PBE0@PBE gives GaAl$_2$PAs$_2$ in P3m1, no. 156 a calculated E$_{gap}$ of 2.58 eV.
PW91 gives HfZr(11$\bar{2}$0) surface in P$\bar{6}$m2, no. 187 (7.9 Å slab) a calculated E$_{gap}$ of 0.00 eV.
DFT-PBEsol gives a (101) film of BaZn$_2$As$_2$ (film thickness ~12 Å, plane indexed on the ordered lattice, P replacing the outermost As atoms) a calculated E$_{gap}$ of 0.37 eV.
HSE06@PBE predicts that a sheet of WMoS$_4$ in Pm, no. 6 (1-layer-thick film) has a calculated E$_{gap}$ of 2.37 eV. Measurements on WMoS4 (alloy, P63/mmc) find a band gap of 2.2 eV (1 layer, 300 K, scanning tunnelling spectroscopy).